Computed values

r²SCAN gives CaAl2C2 (P-3m1) a volume of 13.0 Å³ per atom. PBEsol gives Co₂HfSi₂ (I4/mmm) (ε_biax = +2% in the (110) plane) a lowest optical phonon at the zone centre (negative if imaginary) of 125.0 cm⁻¹. HSE06+D3 predicts that NO₂ (Im3̄) (under 4 GPa pressure) has a theoretical smallest direct gap of 4.463 eV. SG4 gives AlIn₂Se₂S₂ (C2/m) a volume of 21.3 Å³ per atom. PET-OMat-S (machine-learned potential) predicts that Al2CO (I-42d) has a shear modulus (Hill average) of 82.37 GPa, a Young's modulus (Hill average) of 208.6 GPa, an elastic constant C11 of 196.2 GPa, an elastic constant C12 of 128.7 GPa, an elastic constant C13 of 110.7 GPa and an elastic constant C33 of 248.9 GPa. rVV10 gives CdPbSSe (P6̄m2) (constrained to the MgPbSSe lattice) (remark: without LO-TO splitting) a top optical phonon of 245 cm⁻¹. PBEsol+DMFT predicts that Fe₂SnGe (Immm) has a largest lasting moment of a d shell in the paramagnet of 0.351 μB, a largest instantaneous moment of a d shell of 1.730 μB and a mass enhancement of the quasiparticles of 1.646. PET-OMat-S (machine-learned potential) predicts that Ti₃W (Amm2) has an energy of formation of 0.03 eV per atom. PBEsol predicts that In3NSb2 (I-4m2) has a lowest optical phonon at the zone centre (negative if imaginary) of 23.22 cm⁻¹. PBEsol predicts that LaSF (R-3m) has a volume of 22.5 Å³ per atom. In the lab, LaSF (P4/nmm) shows a volume of 19.09 Å³/atom (diffraction). MACE-MPA-0 (machine-learned potential) gives TaAu₅ (Cmmm) (remark: doubtful: it relaxed to a cell whose proportions differ from the given one's by over 8%) an energy of formation of 0.06 eV per atom. HSE06 predicts that Ta2GaB (R3m) (remark: without LO-TO splitting) has a top optical phonon of 720 cm⁻¹. MN15-L gives Sb₃AlN₃P (P3m1) (constrained to the In₃AlN₃P lattice) a density of states within about 0.2 eV of the Fermi level of 0.343 states/eV per atom. OFR2 predicts that Sr₂NbO₄ (I4/mmm) (uniaxially strained by +2% along [110], zero transverse strain) has a density of states within about 0.2 eV of the Fermi level of 0.428 states/eV per atom, an energy relative to the unstrained cell of 3.451 meV/atom and a uniaxial stress, positive in tension of 3.937 GPa. optB88-vdW predicts that Mg2ZnO3 (Immm) (at 8 GPa) has a volume of 9.3 Å³ per atom. r²SCAN predicts that Al₄PAs₂Sb (R3m) has a mean electron mass of 0.33 electron masses.